DFT results

DFT-PBE gives orthorhombic zinc silicon nitride (shear strain of +6.75% between the [010] and [001] directions) a calculated electronic band gap of 3.04 eV.

PW91 predicts that ScGaAl2N4 (#6) (shear strain of +1.8% between the [001] and [010] directions) has a calculated electronic band gap of 3.15 eV.

GW (G0W0@PBE) predicts that Al3PAsSb (#8) has a calculated electronic band gap of 1.48 eV.

DFT-HSE06 predicts that ScInN2 (#123) (uniaxially strained by +2.4% along [110]) has a calculated electronic band gap of 1.27 eV.

DFT-HSE06 gives Sb3AsSe3 (#160) (uniaxial ε_[1-100] = +2.4%, ε⊥ = 0) a calculated electronic band gap of 1.39 eV.

When AlN (wurtzite, P63mc) at ambient pressure is measured, the band gap is 6.23 eV (direct). DFT-PBEsol predicts that 2H-aluminum nitride (pressure: 3 GPa) has a calculated electronic band gap of 4.07 eV.

Experimentally, unstrained Cs2NaInCl6 (Fm-3m) has an optical gap of 4.9 eV (powder, UV-vis absorption). HSE06@PBE gives elpasolite cesium sodium indium chloride (-0.8% isotropic strain within the (001) plane) a calculated electronic band gap of 4.57 eV.

In experiments on unstrained BC2N (phase not stated), the band gap is 2.0 eV. DFT-PBE predicts that BC2N (#17) (uniaxially strained by +2% along [001]) has a calculated electronic band gap of 2.27 eV.

SCAN predicts that SiSn (#225) has a calculated electronic band gap of 0.00 eV.

SCAN gives ZnLu2O4 (#139) (constrained to the ZnLa2O4 lattice) a calculated electronic band gap of 0.70 eV.

GW (G0W0@PBE) predicts that InAlPAs (#25) (under biaxial strain of +2.4% in the (001) plane, other dimensions fixed) has a calculated electronic band gap of 1.18 eV.

DFT-PBE predicts that Si2GeSn (#156) (pressure: 4 GPa) has a calculated electronic band gap of 0.00 eV.

HSE06@PBE gives MgZnSe2 (#156) a calculated electronic band gap of 2.55 eV.

In experiments on Al0.25Ga0.75N (alloy), the optical gap is 4.2 eV (film, nanostructure, 10 K, approximate absorption edge, waveguide layer in GaN quantum dot heterostructure, photoluminescence excitation). HSE06@PBE gives Ga3AlN4 (P3m1) (+1.2% biaxial strain in the (10-10) plane) a calculated electronic band gap of 3.43 eV.

DFT (LDA) gives Na2Ga2SSe3 (#156) a calculated electronic band gap of 0.00 eV.

DFT-PBE gives Sc2YAlN4 (Cm) a calculated electronic band gap of 0.44 eV.

SCAN predicts that Cu2CoSnS4 (I-42m) (remark: not the ground state) has a calculated electronic band gap of 0.00 eV.

SCAN predicts that Zr4Sn2CN (#164) has a calculated electronic band gap of 0.00 eV.

Experimentally, unstrained SbI3 (R-3) has a band gap of 2.1 eV (single crystal, 295 K, optical absorption). DFT (LDA) gives antimony triiodide (#173) (uniaxially strained by -2.4% along [11-20]) (remark: doubtful) a calculated electronic band gap of 1.09 eV.

r2SCAN+rVV10 predicts that In3GaTeSe3 (#156) (+2.4% isotropic strain within the (0001) plane) has a calculated electronic band gap of 0.16 eV.

PBE+D3 predicts that Rb2Zn3GeAs4 (#21) has a calculated electronic band gap of 0.00 eV.

Experiment gives SnSSe (alloy, P-3m1) a band gap of 1.59 eV (nanostructure, diffuse reflectance). HSE06@PBE gives SnSSe (#186) a calculated electronic band gap of 1.41 eV.

DFT-r2SCAN gives HfNb2GeO8 (Cm) a calculated electronic band gap of 1.68 eV.

GW (G0W0@PBE) predicts that titanium orthosilicate (#216) has a calculated electronic band gap of 6.93 eV.